First-principles data

## Li4WTa5 [Cmmm]
DFT (PBEsol) results
computed E_gap: 0.00 eV

## RuBaF6 [R-3m]
hybrid DFT (HSE06) results
net spin moment: 0.25 μ_B/atom

## MoTaGe2Si2 [C2/m]
DFT (r2SCAN) results
EPC constant λ: 0.261
mean free path of electrons at room temperature: 10.51 nm

## Sr2CoI6 [C2/m]
SCAN+rVV10 results
highest spin magnetic moment among all atomic sites: 2.544 μB

## MoBaO4 [P21/m]
DFT (LDA) results
structural energy difference relative to the I41/a form: 54.93 meV per atom

## GaTi4C2Se [P-6m2]
hybrid DFT (HSE06) results
cell volume per atom: 13.4 Å3/atom

## IrV [P4/mmm], at the lattice parameters of VNi
HISS+SOC results
computed E_gap: 0.00 eV

## Sn5GeAs6 [Cm]
PET-MAD-S 1.6+D3(BJ) (machine-learned potential) results
remark: without LO-TO splitting
ω_max(Γ): 267 1/cm

## VBaO2 [R-3m]
hybrid DFT (HSE06) results
remark: not the ground state; doubtful
computed E_gap: 0.84 eV

## MgSr2B2O6 [C2/m]
DFT (PBEsol) results
remark: without LO-TO splitting
ω_max(Γ): 1261 1/cm

## InPS3Se [P1], ε_[001] = -1.5%, uniaxial
DFT (PBEsol) results
remark: without LO-TO splitting
ω_max(Γ): 538 1/cm

## Ta2WN3 [P-62c]
hybrid DFT (HSE06) results
mean density of states in a window of roughly ±0.4 eV centred on E_F: 0.290 states/eV per atom
shear modulus (VRH average): 153.7 GPa
Hill Young's modulus E_H: 401.0 GPa
C11: 508.7 GPa
C12: 279.4 GPa
C13: 211.8 GPa

## Ti5TaAu2 [P-4m2]
PET-OMat-S (machine-learned potential) results
ΔE_f: -0.32 eV atom⁻¹

## ScNaFr2Br2Cl4 [I4/mmm]
DFT (PBEsol) results
reciprocal of the direction-averaged inverse hole effective mass: 1.408 mₑ
shear modulus (VRH average): 11.36 GPa
Hill Young's modulus E_H: 28.75 GPa
C11: 39.68 GPa
C12: 12.65 GPa

## Al6PdCa [P4/mmm]
DFT (PBEsol) results
compression modulus: 80 GPa

## A15 AuNb3, biaxial ε_∥ = -1.5%, (111) plane
DFT (LDA) results
cell volume per atom: 17.0 Å3/atom
experiment: unstrained AuNb3 (Pm-3n): volume = 17.73 Å³/atom (diffraction)